Simulation summary

With PBE0@PBE, we obtain for MgZn3S4 (Amm2) a calculated band gap of 4.05 eV. Experiment gives Zn0.75Mg0.25S (alloy, P63mc) a band gap of 3.95 eV (film, 300 K, optical transmission).
With rev-vdW-DF2, we obtain for Si2CGe (Pm) a volume of 16.4 Å³ per atom.
With r2SCAN, we obtain for hexagonal AuPt (P-6m2, hexagonal) (+2.25% biaxial strain in the (0001) plane, other dimensions held) (remark: doubtful) a density of states within about 0.2 eV of the Fermi level of 0.507 states/eV per atom.
Calculations on thortveitite-type indium pyrosilicate with PBEsol yield a mean electron effective mass of 0.35 electron masses.
With MACE-MPA-0 (machine-learned potential), we obtain for trigonal AlGaIn2Sb4 (P3m1, trigonal) a volume of 32.8 Å³ per atom.
Calculations on orthorhombic TiZrSn2O6 (Pmm2, orthorhombic) (+3% uniaxial strain along [001]) with PBE yield an energy relative to the unstrained cell of 0.957 meV/atom and a uniaxial stress, positive in tension of 0.692 GPa.
Calculations on CaHgGeSe3 (P-6) with PET-OMat-S (machine-learned potential) yield a volume of 32.4 Å³ per atom.
With SevenNet-0 (machine-learned potential), we obtain for orthorhombic ZnCd2Te3 (Cmc2_1, orthorhombic) (+2% biaxial strain in the (010) plane, other dimensions held) an energy relative to the unstrained cell of 6.629 meV/atom and a mean in-plane stress, positive in tension of 1.497 GPa.
Calculations on orthorhombic BiLiSCl2 (Cmcm, orthorhombic) with PBE+D3 (remark: doubtful: it includes the strain energy of another functional's geometry) yield a formation energy of -1.20 eV per atom.
Calculations on monoclinic Au2In2O3S3 (C2, monoclinic) with PBEsol yield a lattice constant a of 13.14 Å, a lattice constant b of 4.041 Å, a lattice constant c of 8.350 Å, a density of 7.272 g/cm³, a mean distance to the nearest neighbour of 2.085 Å and a β of the conventional cell of 127.7 °.
Calculations on cubic trilithium arsenide (Li3As) (Fm-3m, cubic) with PBE+D3 yield a lowest optical phonon at the zone centre (negative if imaginary) of 206.3 cm⁻¹.
With PET-OMAD-S (machine-learned potential), we obtain for rock-salt TiN (Fm-3m) (at 12 GPa) a volume of 8.9 Å³ per atom. Experimentally, TiN (Fm-3m) at ambient pressure has a volume of 9.49 Å³/atom (diffraction).